First-principles data

| formula | space group | system | measured | theory | remark | result |
|---|---|---|---|---|---|---|
| Ba₄Mg₄AsP₃O₂ | Amm2, orthorhombic | - | - | SevenNet-l3i5 (machine-learned potential) | - | highest zone-centre vibration of the computed cell 298.6 cm⁻¹; energy of mixing from Ba2Mg2As2O and Ba2Mg2P2O in the I4/mmm structure -3.092 meV/atom |
| U2MoWN8 | I4/mmm | - | - | SevenNet-0 (machine-learned potential) | - | highest zone-centre vibration of the computed cell 663.9 cm⁻¹ |
| Cu₃IrIn₈ | Pm-3m, cubic | - | - | HSE06 hybrid DFT | - | highest zone-centre vibration of the computed cell 171.8 cm⁻¹ |
| perovskite KUO₃ | - | - | ordered moment 0.2 μB (for U, roughly, at a low temperature, by neutron diffraction, on a powder) | r2SCAN meta-GGA | - | highest zone-centre vibration of the computed cell 820.1 cm⁻¹; largest spin moment on one atom 1.081 μB |
| PbGeN₆Br₂ | Pm, monoclinic | - | - | r2SCAN meta-GGA | - | highest zone-centre vibration of the computed cell 2211 cm⁻¹ |
| YRhZnCd₃ | R3m, rhombohedral | - | - | GGA-PBEsol | - | highest zone-centre vibration of the computed cell 280.1 cm⁻¹; energy of mixing from YRhZn4 and YRhCd4 in the F-43m structure 27.57 meV/atom |
| Na₃LiC₂O₆ | P-6m2, hexagonal | - | - | SevenNet-l3i5+D3(BJ) (machine-learned potential) | - | highest zone-centre vibration of the computed cell 1438 cm⁻¹ |
| Hf₈Sb₃As | Amm2, orthorhombic | - | - | PET-MAD-S 1.6 (machine-learned potential) | - | highest zone-centre vibration of the computed cell 211.8 cm⁻¹; energy of mixing from Hf2As and Hf2Sb in the I4/mmm structure 18.03 meV/atom |
| CuSbS₃ | C2/m, monoclinic | - | - | MACE-MPA-0 (machine-learned potential) | - | highest zone-centre vibration of the computed cell 329.3 cm⁻¹ |
| Zn2GeO4 | R-3 | - | - | GGA-PBEsol | - | highest zone-centre vibration of the computed cell 770.1 cm⁻¹ |
| PbSn3Te3Se | Amm2 | - | - | PET-OMAD-S (machine-learned potential) | - | highest zone-centre vibration of the computed cell 128.9 cm⁻¹ |
| Ag3AuIn8 | P422 | - | - | GGA-PBEsol | - | highest zone-centre vibration of the computed cell 167.8 cm⁻¹; energy of mixing from AgIn2 and AuIn2 in the I4/mcm structure -3.880 meV/atom |
| TaNb₂Mo₄W₄ | C2/m, monoclinic | - | - | MACE-MPA-0 (machine-learned potential) | - | highest zone-centre vibration of the computed cell 260.0 cm⁻¹; energy of mixing from TaNb2W8 and TaNb2Mo8 in the C2/m structure -6.252 meV/atom |
| Bi₄Se₃S₅ | Cm, monoclinic | - | - | PET-OMAD-S+D3(BJ) (machine-learned potential) | - | highest zone-centre vibration of the computed cell 384.8 cm⁻¹; energy of mixing from BiSe2 and BiS2 in the C2/m structure 11.88 meV/atom |
| Ag₂SbAsSe₂ | Pmn2₁, orthorhombic | - | - | PET-OMAD-S (machine-learned potential) | - | highest zone-centre vibration of the computed cell 248.0 cm⁻¹; energy of mixing from AgSbSe and AgAsSe in the Pnma structure -3.678 meV/atom |
| Pb₃SeSTe | C2/c, monoclinic | - | - | PET-OMAD-S (machine-learned potential) | - | highest zone-centre vibration of the computed cell 170.4 cm⁻¹; energy of mixing from Pb3S2Te and Pb3Se2Te in the Immm structure 1.794 meV/atom |
| Ta₇Ag | Im-3m, cubic | - | - | GGA-PBEsol | - | highest zone-centre vibration of the computed cell 188.4 cm⁻¹; energy of mixing from Ta and Ag in the Im-3m structure 105.1 meV/atom; Poisson's ratio (Hill average) 0.355; longitudinal speed of sound in a polycrystal 4.211 km/s; transverse speed of sound in a polycrystal 1.999 km/s; elastic Debye temperature 258.2 K |
| Li₂UF₈ | I4/mmm, tetragonal | - | - | r2SCAN meta-GGA | - | highest zone-centre vibration of the computed cell 590.7 cm⁻¹ |
| HfS3 | - | sheet | - | GGA-PBEsol | - | highest zone-centre vibration of the computed cell 501.8 cm⁻¹ |
| Au₁₂InSb₃ | Fmm2, orthorhombic | - | - | PET-OMat-S (machine-learned potential) | doubtful: it relaxed to a cell whose proportions differ from the given one's by over 8% | highest zone-centre vibration of the computed cell 124.9 cm⁻¹; energy of mixing from Au3In and Au3Sb in the Pmmn structure 1.521 meV/atom |
| Nb₂Mo₃WCr₂N₄ | I4mm, tetragonal | - | - | SevenNet-l3i5 (machine-learned potential) | - | highest zone-centre vibration of the computed cell 844.9 cm⁻¹; energy of mixing from NbMo2CrN2 and NbW2CrN2 in the P4mm structure 13.58 meV/atom |
| potassium phosphide | P6₃/mmc, hexagonal | - | - | GGA-PBEsol | - | highest zone-centre vibration of the computed cell 171.2 cm⁻¹ |
| Sr₃HfFeRuO₉ | P3m1, trigonal | - | - | SevenNet-0 (machine-learned potential) | - | highest zone-centre vibration of the computed cell 776.3 cm⁻¹ |
| Cs₃Na₅Te₈ | Cm, monoclinic | - | - | PET-OMat-S+D3(BJ) (machine-learned potential) | - | highest zone-centre vibration of the computed cell 170.2 cm⁻¹ |
| TeSe3O8 | C2 | - | - | r2SCAN meta-GGA | - | highest zone-centre vibration of the computed cell 862.9 cm⁻¹ |
| La₃ScAl₄O₁₂ | Im-3m, cubic | - | - | GGA-PBEsol | - | highest zone-centre vibration of the computed cell 773.4 cm⁻¹ |
| Ta₁₀MoWCo₈ | I4/mmm, tetragonal | - | - | EAM (force field) | - | highest zone-centre vibration of the computed cell 230.1 cm⁻¹; energy of mixing from Ta5MoCo4 and Ta5WCo4 in the P4/mmm structure 0.056 meV/atom |
| NaCu4SeS3 | P3m1 | - | - | PET-OMat-S (machine-learned potential) | - | highest zone-centre vibration of the computed cell 335.1 cm⁻¹ |
| YSc₃BiTe₃ | Amm2, orthorhombic | - | - | PET-MAD-S 1.6 (machine-learned potential) | - | highest zone-centre vibration of the computed cell 197.8 cm⁻¹; energy of mixing from Sc4BiTe3 and Y4BiTe3 in the Cmmm structure 7.401 meV/atom |
| Au2LiPO4 | I-4 | - | - | MACE-MPA-0 (machine-learned potential) | - | highest zone-centre vibration of the computed cell 884.0 cm⁻¹ |
| MgMn₄ZnSe₆ | Amm2, orthorhombic | - | - | SevenNet-0 (machine-learned potential) | - | highest zone-centre vibration of the computed cell 255.4 cm⁻¹ |
| LaGa₃Al₄O₁₂ | Cm, monoclinic | - | - | MACE-MPA-0+D3(BJ) (machine-learned potential) | - | highest zone-centre vibration of the computed cell 839.7 cm⁻¹ |